| formula | symmetry | case | lab value | theory | remark | result |
|---|---|---|---|---|---|---|
| Ca1 O6 Sn2 Sr1 | P4/mmm | - | - | SevenNet-l3i5 (machine-learned potential) | - | formation energy -2.12 eV per atom |
| rock-salt InN | Fm-3m | - | InN (wurtzite, P63mc): band gap 0.69 eV (0 K) | DFT (PBEsol) | doubtful: so small a gap may close between the k-points | theoretical energy band gap 0.03 eV |
| zinc metastannate | C2/m | +2.4% uniaxial deformation along [010] | - | DFT (PBE) | doubtful: it includes the strain energy of another functional's geometry | strain energy -2.833 meV per atom |
| C1 Ge2 Si5 | R3m | - | - | DFT (PBE) | - | mean density of states in a window of roughly ±0.2 eV centred on E_F 0.081 states/eV per atom |
| Ba1 Ca2 P2 | Cmc2_1 | - | - | DFT (PBEsol) | - | electron band mass 0.35 m_0 |
| Cr1 Fe2 Hf1 | P4/mmm | -3.6% uniaxial deformation along [001] | - | DFT (PBEsol) | - | length of lattice vector a 2.836 Å; c-axis lattice parameter 6.231 Å; theoretical density 11.33 g cm⁻³; mean nearest-neighbour distance 2.462 Å; shortest bond length from Hf to its first coordination sphere 2.726 Å; maximum distance from Hf to its first-shell neighbors 2.836 Å |
| Al1 B2 P3 | Cmcm | 3 GPa | - | rev-vdW-DF2 | - | volume per atom 16.3 Å3/atom |
| Co1 Mo1 Si1 | P-62m | - | - | MACE-MPA-0 (machine-learned potential) | - | volume per atom 12.4 Å3/atom |
| Ag1 Cl2 Li1 | R-3m | +0.8% uniaxial deformation along [1-100] | - | SevenNet-l3i5 (machine-learned potential) | - | lowest ω_opt(Γ) (< 0 if imaginary) 63.93 cm-1 |
| Pt2 S1 Se3 | P-3m1 | P-3m1-type order, 25% pairs of dissimilar atoms | - | DFT-LDA | - | mean density of states in a window of roughly ±0.4 eV centred on E_F 0.241 states/eV per atom |
| O3-NaCoO2 | R-3m | -1.5% uniaxial strain along [0001] | - | DFT (PBEsol) | doubtful | average high-frequency dielectric constant 8.242; orientationally averaged refractive index in the long-wavelength limit 2.871 |
| S3 Se1 Ta1 W1 | - | 2D form, +2% in-plane uniaxial strain perpendicular to the shortest lattice vector, other dimensions fixed | - | DFT (PBE) | doubtful | work function φ 5.65 eV |
| LaVO3 | Pnma | - | volume 12.08 Å³/atom (diffraction) | DFT (PBE) | - | volume per atom 12.2 Å3/atom |
| Ge1 Si1 | Ama2 | - | Si0.5Ge0.5 (alloy, amorphous): optical gap 1.45 eV (film, hydrogenated a-Si,Ge:H, about 50 at.% Ge, glow discharge, Tauc plot) | HSE06 hybrid DFT | - | theoretical energy band gap 1.03 eV |
| Br6 Cs3 Ho1 | Fm-3m | - | - | SevenNet-l3i5 (machine-learned potential) | - | formation energy -1.94 eV per atom |
| Cu1 Mn6 Pt5 | Pmmm | biaxial ε_∥ = -2.4%, (010) plane | - | DFT (PBE) | - | mean density of states in a window of roughly ±0.4 eV centred on E_F 0.643 states/eV per atom; spin polarization P close to the Fermi level -16.60 %; maximum atom-resolved spin moment 3.772 Bohr magnetons; strain energy 6.424 meV per atom |
| selenium | P3_121 | - | smallest direct gap 1.95 eV (at an unstated temperature) | optB88-vdW | - | theoretical direct gap E_g,dir 0.546 eV |
| Au2 In3 Sb1 | R3m | (0001) in-plane biaxial strain of -2.25%, no out-of-plane cell relaxation | - | DFT (PBEsol) | - | mean density of states in a window of roughly ±0.2 eV centred on E_F 0.356 states/eV per atom; half-trace of the in-plane stress tensor (compression negative) -4.193 GPa |
| y-yttrium pyrosilicate | - | +2% uniaxial deformation along [100] | - | DFT (PBEsol) | - | maximum distance from O to its first-shell neighbors 1.693 Å; strain averaged over the two transverse directions -0.613 % |
| PtGe | P213 | - | - | DFT (PBE) | - | theoretical density 13.22 g cm⁻³; mean nearest-neighbour distance 2.595 Å; length of lattice vector a 5.124 Å; mean bond length between the Pt site and its 13 nearest neighbours 2.994 Å |
| zinc silicon nitride | R3m | - | - | HSE06 hybrid DFT | - | theoretical direct gap E_g,dir 2.080 eV |
| HfVO4 | Pmmn | at 8 GPa | - | DFT (PBEsol) | - | volume per atom 9.6 Å3/atom |
| C3 Si3 Sn2 | R3m | - | - | PET-OMAD-S (machine-learned potential) | - | elastic stiffness c11 239.4 GPa; elastic stiffness c12 76.13 GPa; elastic stiffness c13 19.16 GPa; elastic stiffness c33 100.6 GPa; elastic stiffness c44 -60.53 GPa |
| O6 Pb1 Sr2 Zr1 | P4/mmm | - | - | revPBE | doubtful | harmonic average of the effective mass of holes over crystal directions 0.697 m_0 |